Calculated properties

Within r²SCAN, CuTeS in No. 198 is found to have a volume per atom of 20.2 Å³/atom.

Within r²SCAN+rVV10, CuLaSb2 in No. 129 is found to have a crystal density of 7.49 g/cm³, an energy relative to competing phases of -14 meV/atom, a cohesive energy of 4.33 eV/atom and a DOS at the Fermi level of 0.36 per eV per atom.

TaNaO2 in No. 187 was studied in HSE, where its calculated band gap equals 2.23 eV.

mercurous sulfate in No. 13 was studied in r²SCAN+rVV10, where its binding energy Eb between chains equals 253 meV/Å and its interchain Eb (no vdW correction) equals 175 meV/Å.

NbZr in No. 129 was studied in PET-OMAD, where its temperature derivative of pressure at constant volume and 300 K from a machine-learned interatomic potential equals 2.80 MPa/K.

Within r²SCAN, SnZnLa2O6 in No. 14 is found to have an enthalpy of formation of -2.78 eV/atom.

Within PBEsol against the same structure, tungsten monoboride in No. 62 (compare: structure) is found to have a relative energy ΔE_PBEsol referenced to the lower-energy structure reported for the trial of 32 meV/atom.

MgCaAs2O7 in No. 5 was studied in r²SCAN+rVV10, where its enthalpy of formation equals -2.21 eV/atom.

Within r²SCAN, Al2YSi2 in No. 164 is found to have a frequency of the highest optical mode at q = 0 neglecting LO–TO splitting of 382 cm^-1, a lowest optic-mode frequency ω_opt,min of 152 cm^-1 and an rms vibrational wavenumber of 260 cm^-1.

Within r²SCAN, Sc4CS3 in No. 65 is found to have a minimum over directions of the r2SCAN phonon-limited resistivity ρ at room temperature of 25.65 μΩ·cm, a resistivity ratio of the least conductive to the most conductive direction at the r2SCAN level of 1.11, a phonon-limited resistivity at 77 K from the Ziman formula (r2SCAN) of 2.19 μΩ·cm, a temperature coefficient of the phonon-limited resistivity at room temperature in r2SCAN of 0.417 % per K, a r2SCAN Drude scattering time τ at room temperature of 14.0 fs and a plasma energy ħω_p (r2SCAN) of 3.63 eV.

Within r²SCAN+rVV10, TiP2S6 in No. 146 is found to have a magnetic moment of 0.00 μB per atom.

Li2RbBr3 in No. 71 was studied in HSE, where its calculated minimum direct energy gap equals 5.51 eV.

Within HSE, Zn3O2Se in No. 36 is found to have an enthalpy of formation of -1.24 eV/atom.

Within r²SCAN+D4, Ge3Sb2Te5I2 in No. 164 is found to have a crystal density of 5.88 g/cm³.

Within r²SCAN, ZnCu2Ni in No. 123 (element: Ni) is found to have a mean screening shift of the Ni 2p3/2 core level of -0.16 eV.

Within r²SCAN+rVV10, cadmium silicon phosphide in No. 122 (remark: without LO-TO splitting) is found to have a maximum zone-center phonon frequency (no LO-TO splitting) of 483 cm^-1.

Zr2NaSe3 in No. 187 was studied in isotropic Eliashberg theory in PBEsol, where its isotropic Eliashberg Tc equals 0.8 K.

Within r²SCAN, TaTl3S4 in No. 217 is found to have a crystal density of 6.59 g/cm³, an energy relative to competing phases of -54 meV/atom and a cohesive energy of 4.07 eV/atom.

CuMn7Si13 in No. 9 was studied in r²SCAN, where its static k value equals 72.2.

Within HSE, rock-salt CsBr in Fm-3m is found to have a calculated minimum direct energy gap of 5.57 eV. Experimentally, CsBr (Pm-3m) has a band gap of 7.3 eV.

Within r²SCAN+rVV10, Ca5Tl4F2 in I4/mmm is found to have a maximum plasma frequency over all directions of 5.93 eV and a plasma frequency anisotropy (ωp,max − ωp,min) of 4.28 eV.

Within HSE, Li3HSe in Pm-3m is found to have a calculated minimum direct energy gap of 5.04 eV.

CdSb2S3I2 in No. 12 was studied in HSE, where its calculated band gap equals 1.86 eV.

Within r²SCAN, of the electrons alone, at long wavelengths, PaO2Br in No. 63 is found to have an index of refraction (n) of 2.081 and a double refraction of 0.237.

zinc blende gallium arsenide was studied in r²SCAN, where its crystal density equals 5.28 g/cm³, its energy relative to competing phases equals -454 meV/atom and its cohesive energy equals 3.31 eV/atom. Measurements on GaAs (F-43m) find a density of 5.317 g/cm³ (zincblende) and a cohesive energy of 3.26 eV per atom.

Al2CaTe4 in No. 82 was studied in HISS, where its band gap calculated with HISS equals 3.32 eV and its calculated Eg^dir − Eg (HISS) equals 0.06 eV.

Within GGA-PBEsol, AuSr in No. 62 is found to have a magnetic moment of 0.00 μB per atom.

ThRh3 in Pm-3m was studied in r²SCAN, where its magnetic moment equals 0.00 μB per atom.

Within GGA-PBEsol, Cu5Pt12Pd10 in No. 216 (wavelength: 633, thickness: 10) is found to have an average C_abs/V of a small sphere in water (λ = 400–700 nm) of 14.3 μm² per μm³, an average C_abs/V of a small sphere in water (λ = 700–1350 nm) of 2.7 μm² per μm³ and an average interband ε2 from 800 to 2500 nm of 54.5.

palladium trichloride in No. 71 was studied in r²SCAN+rVV10, for the best-conducting or the mean polarisation, where its first plasmon energy Ep (best-conducting or mean polarisation) equals 4.10 eV.

Within HSE, SnN2H4F2 in No. 12 is found to have a calculated minimum direct energy gap of 4.81 eV.

Ca2Y5As5 in I4/mmm was studied in r²SCAN, where its volume per atom equals 28.3 Å³/atom.